{"compound": "tetragonal BaCuIrAs2", "space_group": "I-4m2, No. 119", "method": "SevenNet-l3i5 (machine-learned potential)", "volume [Å³ per atom]": 21.5}
{"compound": "tetragonal ZnPbO2", "space_group": "P4mm, No. 99", "system": "ε_[100] = -2%, uniaxial", "method": "rev-vdW-DF2", "volume [Å³ per atom]": 16.4}
{"compound": "D022 VNi3", "space_group": "I4/mmm", "system": "+0.5% uniaxial strain along [001]", "method": "MEAM (force field)", "volume [Å³ per atom]": 12.0, "lab value": "unstrained VNi3 (I4/mmm): volume = 11.31 Å³/atom (diffraction)"}
{"compound": "CsCl-type RuZr", "method": "SevenNet-l3i5 (machine-learned potential)", "volume [Å³ per atom]": 17.7, "lab value": "volume = 17.21 Å³/atom (diffraction)"}
{"compound": "monoclinic TiNb2TaC4", "space_group": "P2/m, No. 10", "system": "(100) plane strained biaxially by +2.4%", "method": "PBE", "volume [Å³ per atom]": 11.3}
{"compound": "rhombohedral InGaSSe", "space_group": "R3m, No. 160", "system": "(0001) plane strained biaxially by +0.8%", "method": "PBE+D3(BJ)", "volume [Å³ per atom]": 25.5}
{"compound": "AlSb", "space_group": "F-43m", "method": "r²SCAN", "volume [Å³ per atom]": 29.6, "lab value": "volume = 28.86 Å³/atom (diffraction)"}
{"compound": "orthorhombic TaNb3Bi4", "space_group": "Pmm2, No. 25", "system": "pressurized to 6 GPa", "method": "MS2", "volume [Å³ per atom]": 21.4}
{"compound": "hexagonal diplatinum silicide", "space_group": "P63/mmc, No. 194", "system": "pressurized to 10 GPa", "method": "PBEsol", "volume [Å³ per atom]": 13.9, "lab value": "Pt2Si (I4/mmm) at ambient pressure: volume = 15.49 Å³/atom (diffraction)"}
{"compound": "monoclinic Co3Ni2Si10", "space_group": "C2/m, No. 12", "method": "LDA", "volume [Å³ per atom]": 12.3}
{"compound": "orthorhombic Ge3Si3N8", "space_group": "Imm2, No. 44", "system": "(001) plane strained biaxially by -1.5%", "method": "PET-MAD-S 1.6 (machine-learned potential)", "volume [Å³ per atom]": 8.9}
{"compound": "tetragonal SrPbTi2O6", "space_group": "P4/mmm, No. 123", "method": "SevenNet-l3i5 (machine-learned potential)", "volume [Å³ per atom]": 12.4}
{"compound": "rhombohedral LaScB2O6", "space_group": "R-3, No. 148", "system": "ε_[11-20] = -0.75%, uniaxial", "method": "MACE-MPA-0 (machine-learned potential)", "volume [Å³ per atom]": 12.0}
{"compound": "paraelectric LiNbO3", "space_group": "R-3c", "system": "at 5 GPa", "method": "PET-MAD-S 1.6+D3(BJ) (machine-learned potential)", "volume [Å³ per atom]": 10.2, "lab value": "LiNbO3 (R-3c) at ambient pressure: volume = 10.29 Å³/atom (diffraction)"}
{"compound": "WC-type tantalum arsenide", "method": "PBE", "volume [Å³ per atom]": 17.6}
{"compound": "rhombohedral Ga3AlAsSb3", "space_group": "R3m, No. 160", "system": "(0001) plane strained biaxially by -1.5%", "method": "PET-MAD-S 1.6+D3(BJ) (machine-learned potential)", "volume [Å³ per atom]": 26.3}
{"compound": "h-BN", "space_group": "P63/mmc", "system": "+0.75% biaxial strain in the (0001) plane", "method": "r2SCAN+rVV10", "volume [Å³ per atom]": 9.0, "lab value": "unstrained BN (P63/mmc): volume = 9.04 Å³/atom (diffraction)"}
{"compound": "SrCaRu2O6", "space_group": "Imm2", "method": "SevenNet-l3i5 (machine-learned potential)", "volume [Å³ per atom]": 12.2}
{"compound": "tetragonal Y2ScAlN4", "space_group": "I4/mmm, No. 139", "method": "PBE", "volume [Å³ per atom]": 12.7}
{"compound": "MnSe", "space_group": "I-4m2", "system": "+2% biaxial strain in the (110) plane", "method": "PBE", "volume [Å³ per atom]": 24.7, "lab value": "unstrained MnSe (P63mc): volume = 24.70 Å³/atom (diffraction)"}
{"compound": "MnFeNiO4", "space_group": "Imma", "system": "+1.6% uniaxial strain along [100]", "method": "PBEsol", "volume [Å³ per atom]": 9.9}
{"compound": "MgCd", "space_group": "Fd-3m", "method": "PBEsol", "volume [Å³ per atom]": 20.8, "lab value": "MgCd (Pmma): volume = 21.31 Å³/atom (diffraction)"}
{"compound": "rhombohedral BaBi2HfO6", "space_group": "R32, No. 155", "method": "MACE-MPA-0 (machine-learned potential)", "volume [Å³ per atom]": 17.2}
{"compound": "tetragonal Sc6CdB2Sb", "space_group": "P4/mmm, No. 123", "method": "PET-OMAD-S (machine-learned potential)", "volume [Å³ per atom]": 19.6}